Computed values

Ti6Sn2N (P-3m1) by r2SCAN => number of electrons in occupied 2p states per N atom 4.1, EF-referenced center of mass of the occupied N 2p partial DOS -5.46 eV
Rb2InTiBr6 (#14) by r2SCAN+U+rVV10 => barycentre of the filled part of the Ti 3d band referenced to the valence band edge Ev -2.12 eV, number of electrons in occupied 4p states per Br atom 5.5, barycentre of the filled part of the Br 4p band referenced to the valence band edge Ev -2.46 eV
CeHS (#194) by r2SCAN => absolute value of the nuclear quadrupole coupling constant of sulfur 1.36 MHz, position of the highest-frequency peak in the sulfur NQR spectrum 0.690 MHz
Mg9Ag11Al4 (#65) by r2SCAN => mean Mg Bader volume 6.6 Å3, mean Ag Bader volume 28.4 Å3, mean Al Bader volume 14.2 Å3
C8H12O4S (#4) by r2SCAN+rVV10 => S-site Vzz -28.2 ×10²¹ V/m², EFG asymmetry parameter η at the S site 0.58, absolute value of the nuclear quadrupole coupling constant of sulfur 47.3 MHz, position of the highest-frequency peak in the sulfur NQR spectrum 24.9 MHz
FrNa5P2 (#71) by r2SCAN+rVV10 => V/N 31.0 A^3/atom
olivine-type LiCoPO4 by r2SCAN+U => largest magnetic moment from the spin density integrated over an atomic sphere 2.62 μ_B, energy by which the best altermagnetic configuration is favored over the best non-altermagnetic one -2.8 meV per magnetic atom [lab value: ordered moment 3.35 μB (olivine, for Co)]
MgRhCuIn (#216) by r2SCAN => Im ε_inter at ħω = 0.5 eV 53, Im ε_inter at ħω = 0.75 eV 18, Im ε_inter at ħω = 1 eV 6.6, Im ε_inter at ħω = 1.25 eV 3.6, Im ε_inter at ħω = 1.5 eV 4.8, Im ε_inter at ħω = 2 eV 7.7
Y5CTe4 (#79) by r2SCAN+rVV10 => resistivity × MFP, worst axis 22.3 ×10⁻¹⁶ Ω m²
NaNbSeS (#186) by r2SCAN => number of electrons in occupied 4d states per Nb atom 4.2, barycentre of the filled part of the Nb 4d band referenced to the valence band edge Ev -3.14 eV, number of electrons in occupied 4p states per Se atom 4.6, barycentre of the filled part of the Se 4p band referenced to the valence band edge Ev -4.07 eV, number of electrons in occupied 3p states per S atom 4.7, barycentre of the filled part of the S 3p band referenced to the valence band edge Ev -4.41 eV
TiPd4Sn (#12) by r2SCAN => mean Bader charge on titanium atoms 1.55 e, mean Bader charge on palladium atoms -0.52 e, mean Bader charge on tin atoms 0.53 e
T-GdTaO4 by r2SCAN => largest magnetic moment from the spin density integrated over an atomic sphere 6.89 μ_B
Rb3Cu2NiCl9 (P-3m1) by r2SCAN+U => magnetic moment at the Cu site 0.53 μ_B, magnetic moment at the Ni site -1.60 μ_B
ordered Sr0.5Ca0.5AuZn (#164) by r2SCAN => formation enthalpy -0.63 eV per atom
NbV2Rh (Ama2) by r2SCAN => number of electrons in occupied 4d states per Nb atom 4.3, EF-referenced center of mass of the occupied Nb 4d partial DOS -2.48 eV, number of electrons in occupied 3d states per V atom 3.9, EF-referenced center of mass of the occupied V 3d partial DOS -1.76 eV, number of electrons in occupied 4d states per Rh atom 8.1, EF-referenced center of mass of the occupied Rh 4d partial DOS -3.58 eV
La3Ir3Si2 (#62) by r2SCAN => mean Bader charge on lanthanum atoms 1.45 e, mean Bader charge on iridium atoms -1.77 e, mean Bader charge on silicon atoms 0.47 e
CaPt2Ga5 (#71) by r2SCAN => mean Bader charge on calcium atoms 1.45 e, mean Bader charge on platinum atoms -1.50 e, mean Bader charge on gallium atoms 0.31 e
La2RhGa3 (#69) by r2SCAN => plasma frequency 2.82 eV, root mean square (RMS) electron velocity on the Fermi surface 3.27 ×10⁵ m/s, ρλ 23.8 ×10⁻¹⁶ Ω m², smallest principal plasma frequency 1.94 eV, largest intraband plasma frequency 3.32 eV, electrical resistivity times electron mean free path (ρ·λ) for transport along the best axis 16.8 ×10⁻¹⁶ Ω m²
Cs2PaF7 (#15) by r2SCAN shifted to the HSE06 gap => E_onset (direct absorption, α = 1/μm) 6.42 eV, calculated absorption onset energy minus bandgap 0.14 eV, E_onset (direct absorption, α = 10/μm) 6.61 eV, direct absorption coefficient at 589 nm 0.00 per μm, theoretical maximum power conversion efficiency of a 0.5 μm thick solar cell from direct absorption 0.0 %
CuCoZrS4 (#74) by HSE06 => calculated Eg 0.86 eV
TlAgBiBr6 (#163) by r2SCAN+rVV10 => absolute value of the nuclear quadrupole coupling constant of bismuth 25.9 MHz, position of the highest-frequency peak in the bismuth NQR spectrum 4.32 MHz, Br-site Vzz -25.3 ×10²¹ V/m², EFG asymmetry parameter η at the Br site 0.65, absolute value of the nuclear quadrupole coupling constant of bromine 189 MHz, position of the highest-frequency peak in the bromine NQR spectrum 101 MHz
B2S3 (P21/c) by r2SCAN+rVV10 => ρ 1.99 g/cm³ [lab value: density 1.95 g/cm³ (monoclinic, directly measured density)]
La2CoCu3 (#25) by r2SCAN => compression modulus 71 GPa
C11H8FNO (P-1) by r2SCAN+rVV10 => NN H–N separation 1.02 angstrom, NN C–H separation 1.08 angstrom, NN C–O separation 1.24 angstrom, NN C–N separation 1.34 angstrom, NN C–F separation 1.35 angstrom, nearest-neighbour spacing d(C–C) 1.38 angstrom